{"formula": "Mg2CdTeSe2", "sg": "Cc", "xc": "PBEsol", "V/N [A^3/atom]": 28.9}
{"formula": "ordered BaSi0.5Ge0.5", "sg": "Amm2", "xc": "MS2", "remark": "doubtful", "⟨v_F⟩ [10⁵ m/s]": 2.829}
{"formula": "Nb6Mn4AgPd", "sg": "I4/mmm", "xc": "MS0", "computed band gap E_g [eV]": 0.00}
{"formula": "Cd2HgO3", "sg": "R-3m", "xc": "SevenNet-0 (machine-learned potential)", "incompressibility [GPa]": 96}
{"formula": "SrPd2GeP", "sg": "I4mm", "xc": "r2SCAN+SOC", "density of states N(E) averaged over approximately E_F ± 0.2 eV [states/eV per atom]": 0.420}
{"formula": "HgSnF6", "sg": "R-3", "xc": "PBEsol", "V/N [A^3/atom]": 15.8}
{"formula": "YGaH6", "sg": "R-3m", "case": "+2% biaxial strain in the (0001) plane", "xc": "HSE06", "V/N [A^3/atom]": 8.8}
{"formula": "BaLa2Se3", "sg": "P-3m1", "xc": "r2SCAN", "density of states N(E) averaged over approximately E_F ± 0.2 eV [states/eV per atom]": 0.453, "direction-averaged Drude plasma frequency [eV]": 3.072, "intraband plasma energy for polarisation parallel to the basal plane [eV]": 3.359, "c-axis unscreened plasma energy [eV]": 2.396, "ρ × λ (directional average) [10⁻¹⁶ Ω m²]": 27.48, "basal-plane ρλ [10⁻¹⁶ Ω m²]": 22.57}
{"formula": "BaCuSn2", "sg": "R-3m", "xc": "MACE-MPA-0 (machine-learned potential)", "V/N [A^3/atom]": 28.7}
{"formula": "Gd2MnCo2", "sg": "Immm", "xc": "r2SCAN", "remark": "not the ground state", "formation energy [eV/atom]": 0.04}
{"formula": "TiCu2Al3", "sg": "P4/mmm", "xc": "r2SCAN", "formation energy [eV/atom]": -0.31}
{"formula": "BaMgSi3", "sg": "I-4m2", "xc": "HSE06", "density of states N(E) averaged over approximately E_F ± 0.2 eV [states/eV per atom]": 0.268, "VRH shear modulus G [GPa]": 14.58, "E_Hill [GPa]": 39.97, "elastic stiffness c11 [GPa]": 70.35, "elastic stiffness c12 [GPa]": 38.50, "elastic stiffness c13 [GPa]": 46.99}
{"formula": "YRuSi", "sg": "P-6m2", "xc": "HSE12s+SOC", "density of states N(E) averaged over approximately E_F ± 0.2 eV [states/eV per atom]": 0.630, "⟨v_F⟩ [10⁵ m/s]": 4.458}
{"formula": "Rb2SrIn", "sg": "P4/mmm", "case": "at the lattice parameters of Ba2SrIn", "xc": "PBEsol", "direction-averaged Drude plasma frequency [eV]": 3.213, "intraband plasma energy for polarisation parallel to the basal plane [eV]": 3.563, "c-axis unscreened plasma energy [eV]": 2.362, "ρ × λ (directional average) [10⁻¹⁶ Ω m²]": 18.96, "basal-plane ρλ [10⁻¹⁶ Ω m²]": 15.84, "ρ_0λ along c [10⁻¹⁶ Ω m²]": 31.30}
{"formula": "KNaLiP", "sg": "R3m", "xc": "PBEsol", "elastic stiffness c44 [GPa]": 6.78, "ν_H": 0.230, "longitudinal wave velocity of the polycrystalline aggregate [km/s]": 4.586, "polycrystalline transverse sound velocity [km/s]": 2.716, "Debye temperature from elastic wave velocities [K]": 303.1}
{"formula": "Sr2CuRuFe2Si4", "sg": "C222", "xc": "MACE-MPA-0 (machine-learned potential)", "wavenumber of the lowest-lying optical phonon at the Brillouin zone centre (negative if imaginary) [1/cm]": 92.90}
{"formula": "Nb6Cu3Ag", "sg": "Amm2", "xc": "r2SCAN", "calculated density [g/cm^3]": 8.787, "average distance from each atom to its closest neighbor [Å]": 2.729, "unit-cell parameter a [Å]": 4.689, "cell length b [Å]": 4.689, "lattice constant c [Å]": 14.71, "mean Cu–neighbor distance (14 nearest neighbors) [Å]": 2.919}
{"formula": "TaWV2S8", "sg": "P3m1", "xc": "LDA", "remark": "doubtful", "V/N [A^3/atom]": 16.8}
{"formula": "CaCl2", "sg": "R-3m", "xc": "HSE06+BSE", "remark": "doubtful: the reference from which the result counts may be unsound", "ground-state direct-exciton binding energy [eV]": 1.055}
{"formula": "NaCaBN2", "sg": "I-4m2", "xc": "PET-MAD-S 1.6 (machine-learned potential)", "elastic stiffness c44 [GPa]": 1.29, "ν_H": 0.424}
{"formula": "Sr6GeO8", "sg": "Fm-3m", "xc": "PET-OMat-S+D3(BJ) (machine-learned potential)", "remark": "without LO-TO splitting", "highest phonon wavenumber at q = 0 (without LO–TO splitting) [1/cm]": 472}
{"formula": "Sc2NbPt6Ni3", "sg": "C2/m", "xc": "SevenNet-l3i5 (machine-learned potential)", "V/N [A^3/atom]": 15.1}
{"formula": "MgTi3C", "sg": "Pm-3m", "xc": "HSE06", "density of states N(E) averaged over approximately E_F ± 0.2 eV [states/eV per atom]": 0.425}
{"formula": "Sr2SnPbSi", "sg": "Pm", "case": "at the lattice parameters of Sr2SnSiGe", "xc": "PET-MAD-S 1.6 (machine-learned potential)", "wavenumber of the lowest-lying optical phonon at the Brillouin zone centre (negative if imaginary) [1/cm]": 12.03}
{"formula": "HgZn4STe4", "sg": "R3m", "xc": "PBEsol", "elastic stiffness c44 [GPa]": 19.05, "ν_H": 0.319, "longitudinal wave velocity of the polycrystalline aggregate [km/s]": 3.582, "polycrystalline transverse sound velocity [km/s]": 1.848, "Debye temperature from elastic wave velocities [K]": 204.5}
{"formula": "Ti4IrPd", "sg": "P4/mmm", "xc": "PBEsol", "formation energy [eV/atom]": -0.59}
{"formula": "Zn2In2O5", "sg": "R3m", "xc": "PBEsol", "hole eff. mass (directional harmonic avg.) [m_e]": 1.776, "VRH shear modulus G [GPa]": 45.26, "E_Hill [GPa]": 123.2, "elastic stiffness c11 [GPa]": 224.8, "elastic stiffness c12 [GPa]": 151.9}
{"formula": "TaMo", "sg": "Fd-3m", "xc": "r2SCAN-L", "V/N [A^3/atom]": 16.8}
{"formula": "hexagonal GaP", "case": "+1.5% isotropic strain within the (10-10) plane", "xc": "LDA", "V/N [A^3/atom]": 20.1, "lab value": "unstrained GaP (F-43m): volume = 20.24 Å³/atom (diffraction)"}
{"formula": "Ti6ZrMoC4", "sg": "R3m", "xc": "HSE03+SOC", "computed band gap E_g [eV]": 0.00}
{"formula": "PtAu3", "sg": "C2/m", "case": "+2.4% isotropic strain within the (001) plane", "xc": "r2SCAN", "unit-cell parameter a [Å]": 9.736, "cell length b [Å]": 3.010, "calculated density [g/cm^3]": 19.11, "average distance from each atom to its closest neighbor [Å]": 2.827, "min. Pt–1NN distance [Å]": 2.834, "maximum distance from Pt to its first-shell neighbors [Å]": 3.010}
{"formula": "ordered LiNbSe1.5S0.5", "sg": "P3m1", "xc": "PBEsol", "V/N [A^3/atom]": 17.1}